Calculated properties

crystal, space group, method, volume [Å³ per atom], experiment
CoHf4Ru, #123, DFT-r2SCAN, 18.1, -
Co3V, #194, DFT-PBEsol, 10.4, Co3V (P6/mmm): volume 11.21 Å³/atom (diffraction)
TaPt8, I4/mmm, DFT-PBEsol, 15.2, -
CeCu2Mg, #194, MACE-MPA-0 (machine-learned potential), 19.9, -
H12PbSnSr2, #148, r2SCAN-L, 11.5, -
Al9Nb2Ta, #12, DFT-r2SCAN, 15.7, -
Nb4Pt, Fmmm, SevenNet-l3i5 (machine-learned potential), 17.8, -
AlLaS3, #167, OFR2, 20.1, -
S5Ti, #63, rVV10, 20.9, -
AlBi2H2InRb2, #6, DFT-PBEsol, 28.8, -
Ga5N2As2Sb, R3m, r2SCAN+D3(BJ), 18.7, -
NiCuF6, R-3, PET-OMat-S (machine-learned potential), 11.7, -